Calculated properties

## fluorite CeO2
HSE06 results
theoretical minimum vertical band gap: 3.572 eV
experimental value: smallest direct gap 3.27 eV (cubic fluorite, powder, UV-vis absorption)

## FeZn3Br8, sheet
LDA results
density of states within about 0.2 eV of the Fermi energy: 0.616 states/eV per atom
DOS spin polarization near EF: -100 %
largest on-site spin moment: 3.428 μB

## SnCdO2 (P4mm, no. 99), under 1 GPa pressure
rev-vdW-DF2 results
hole effective mass (harmonic mean over directions): 0.664 m0

## PbGeTi2O6 (I4mm, no. 107), -3% (001) biaxial strain
PBE results
volume per atom: 13.8 Å3/atom

## WMo (R-3m), at 6 GPa
PBE results
volume per atom: 16.0 Å3/atom

## NbRuSr2O6 (P4/mmm, no. 123)
r²SCAN results
net magnetic moment μ: 0.12 Bohr magnetons per atom

## Zn2CdSnO4 (Pm, no. 6)
HSE06@PBE results
theoretical bandgap energy: 0.82 eV

## NiCuF4 (Cmmm, no. 65)
r²SCAN results
remark: doubtful: it includes the strain energy of another functional's geometry
ΔHf: -2.00 eV/atom

## AlScMgO4 (R3m, no. 160), +1.5% (0001) biaxial strain
rigid-ion Morse (force field) results
volume per atom: 10.9 Å3/atom

## Cu2S (Pn-3m, no. 224), -3% (001) biaxial strain
LDA results
volume per atom: 18.7 Å3/atom
experimental value: unstrained Cu2S (P43212): volume 15.02 Å³/atom (diffraction)

## spherocobaltite (CoCO3), ferromagnetic order
LDA results
net magnetic moment μ: 0.60 Bohr magnetons per atom

## CrMo2N3 (Cmc2_1, no. 36), -1.2% (001) biaxial strain
PBEsol results
volume per atom: 9.1 Å3/atom